First-principles data

crystal  symmetry  case  theory  remark  result  expt.
Lu₂OF₄  Pmma  ion: Sb3+  r2SCAN with spin-orbit coupling, ΔSCF  -  Stokes shift energy of trivalent antimony 1.69 eV  -
Be3HCO3(OH)  P1  -  r2SCAN  -  net magnetization 0.0 μB/atom  -
Zn₂In₂S₅  R3m  -  r2SCAN+rVV10  -  net magnetization 0.0 μB/atom  -
CaPb3  Pm-3m  -  PBE  -  volume 31 Å^3/atom  volume 29.25 Å³/atom (diffraction)
chalcopyrite copper thiogallate  I4̄2d  -  r2SCAN  -  crystallographic density Dx 4.41 g/cc; energy above the convex hull of competing phases -79 meV atom⁻¹; cohesive energy (E_coh) 3.87 eV atom⁻¹  density 4.35 g/cm³ (gallite, calculated from X-ray cell)
MgMo₄B₄  P4̄m2  -  r2SCAN+rVV10  -  volume 11 Å^3/atom  -
(101̄2) La₂RhCuAs₂ surface  P6̄m2  -  PET-MAD, on structures that it relaxed and DFT didn't  on the CuAs side of (10−12), nearest to Cu and Rh  N₂ dissociation barrier starting from the gas-phase molecule, with energies and relaxed structures from a machine-learned interatomic potential 1.32 eV  -
(010) ThCoGa₄ surface  Cmcm  alternate slab termination, spin-restricted  r2SCAN+rVV10  -  surface energy per unit area 1.6 J/m²  -